DFT results

| Formula | Space group | Case | Functional | Remark | Result | measured |
|---|---|---|---|---|---|---|
| AuLi2AsS4 | P-42m | - | PBEsol | - | unit-cell parameter a 5.449 angstrom; lattice constant c 5.491 angstrom; ρ 4.216 g/cm3; average nearest-neighbour interatomic distance 2.291 angstrom | - |
| rock-salt LaS | Fm-3m | - | r2SCAN | - | electronic density of states near the Fermi level (within about 0.2 eV) 0.545 states/eV per atom; average Fermi velocity 7.367 10⁵ m/s | - |
| epsilon-Ag3Sn | Pmmn | +2.4% biaxial strain in the (010) plane | PBE | - | unit-cell parameter a 5.014 angstrom; length of lattice vector b 5.933 angstrom; lattice constant c 5.359 angstrom; ρ 9.214 g/cm3; average nearest-neighbour interatomic distance 2.961 angstrom; shortest bond length from Ag to its first coordination sphere 2.954 angstrom | Ag3Sn (Pmmn): a = 4.78, b = 5.968, c = 5.184 Å (diffraction, on the paper's own axes); unstrained Ag3Sn (Pmmn): density 9.83 g/cm³ (aged filings) |
| ReMnAl2Sn2 | P-4m2 | - | PBEsol | - | unit-cell parameter a 4.197 angstrom; lattice constant c 6.095 angstrom; ρ 8.238 g/cm3; average nearest-neighbour interatomic distance 2.644 angstrom | - |
| NaAg3I4 | P-43m | +1.5% equibiaxial strain in (001) | HSE06@PBE | - | calculated minimum direct band gap 2.848 eV | - |
| ZrWMo2N4 | P-3m1 | +1.2% equibiaxial strain in (0001) | PBE | - | lattice strain Δd/d0 of the (0001) planes -0.624 % | - |
| Hf3TiN4 | R-3m | +3% equibiaxial strain in (0001) | PBEsol | - | lattice strain Δd/d0 of the (0001) planes -2.402 % | - |
| calcite-type titanium borate | R-3c | - | TPSS | - | electronic density of states near the Fermi level (within about 0.2 eV) 0.609 states/eV per atom; spin polarisation near the Fermi level 100 %; maximum local spin moment 0.931 μ_B | - |
| Y2PdInGe4 | P4/mmm | fixed Y2PdInSn4 cell | PBEsol | - | calculated Eg 0.00 eV | - |
| Ir2Al9 | P21/c | - | PW91 | - | electronic density of states near the Fermi level (within about 0.4 eV) 0.223 states/eV per atom | - |
| CaCr2Ge2O8 | P-3c1 | - | PBE+U | - | unit-cell parameter a 5.333 angstrom; lattice constant c 15.97 angstrom | - |
| LaGdV2O6 | P4/mmm | - | HSE03 | not the ground state; doubtful | magnetization M 1.10 μB/atom | - |
| calcite-type sodium nitrate | - | - | PBEsol | doubtful | hole effective mass (harmonic mean over directions) 6.824 m₀ | - |
| Ca3SnI8 | P3m1 | +1% equibiaxial strain in (0001) | LDA | - | strain energy 0.873 meV/atom; average in-plane stress (tensile positive) 0.365 GPa | - |
| MgZn4S3Se2 | R3m | -2.4% equibiaxial strain in (0001) | PET-MAD-S 1.6+D3(BJ) (machine-learned potential) | - | strain energy 10.53 meV/atom; average in-plane stress (tensile positive) -3.420 GPa | - |
| MgZnO2 | R3m | +1% equibiaxial strain in (10-10) | PBE | - | low-frequency dielectric constant 8.0 | - |